First-principles data

At the vdW-DF-cx level, Co3Ag2Cu in C2/m (remark: doubtful: it includes the strain energy of another functional's geometry) shows an E_f of 0.32 eV/atom.

At the DFT-r2SCAN level, NbHfSi2C4 in P3m1, #156 shows an E_f of -0.13 eV/atom.

According to N12-SX, hafnium trisulphide in Cmcm, #63 ((010)-plane biaxial strain: +2%) has a computed Eg of 1.97 eV. Experimentally, unstrained HfS3 (monoclinic P2_1/m, P21/m) has a band gap of 2.45 eV (single crystal, UV-VIS absorption).

According to DFT-r2SCAN, ZnHf2C in P6_3/mmc, #194 has an E_f of -0.66 eV/atom.

According to r2SCAN+rVV10, RuCu2Al3 in P-3m1 has an E_f of -0.43 eV/atom.

At the SevenNet-l3i5 (machine-learned potential) level, ScLa4SbSe2 in P2/m, #10 (remark: doubtful: it relaxed to a cell whose proportions differ from the given one's by over 8%) shows a mean atomic volume of 32.3 A^3/atom.

At the DFT-PBEsol level, Sn2Cu2Ca in Cmcm, #63 shows a lowest zone-center optical phonon frequency (negative if imaginary) of -33.33 1/cm.

At the DFT-HSE06 level, Hg2C in Fm-3m, #225 shows a DOS near EF (about ±0.2 eV) of 0.227 states/eV per atom and a Fermi-surface average of vF of 6.016 10⁵ m/s.